formula & symmetry & case & measured & functional & mean atomic volume [Å3/atom] \\
\hline
cubic calcium metasilicate perovskite & Pm3̄m & - & CaSiO3 (P-1): volume 13.23 Å³/atom (diffraction) & MACE-MPA-0 (machine-learned potential) & 9.4 \\
ZrSc₂Ba₃O₉ & P3̄m1 & - & - & MACE-MPA-0 (machine-learned potential) & 15.1 \\
CuAu₆Fe₂ & C2/m & - & - & PBEsol & 15.4 \\
Co₂Mg & Fd3̄m & - & - & r²SCAN & 13.2 \\
CrW₃O₁₂ & Cm & +2% biaxial strain in the (001) plane & - & PBEsol & 13.9 \\
WIn₃Sc₃O₁₂ & R3 & - & - & CHGNet 0.3.0+D3(BJ) (machine-learned potential) & 12.0 \\
Zr4Ti3Mn5V4 & I4mm & - & - & PET-OMat-S (machine-learned potential) & 15.3 \\
Cr2Pd2AgAu3 & Fmmm & - & - & r²SCAN & 16.2 \\
VSc₂PO₈ & I4̄m2 & at 3 GPa & - & r²SCAN & 11.0 \\
ZrGeO₄ (zirconium germanate) & I4₁/a & -0.5% biaxial strain in the (001) plane & unstrained ZrGeO4 (I41/a): volume 10.41 Å³/atom (diffraction) & rigid-ion Morse (force field) & 10.5 \\
LiGaCl₄ (lithium tetrachlorogallate) & I4̄ & at 0.5 GPa & - & SevenNet-l3i5 (machine-learned potential) & 27.7 \\
AgSbTe2 & Amm2 & - & AgSbTe2 (P4/mmm): volume 27.91 Å³/atom (293 K, diffraction) & PET-MAD-S 1.6 (machine-learned potential) & 27.9 \\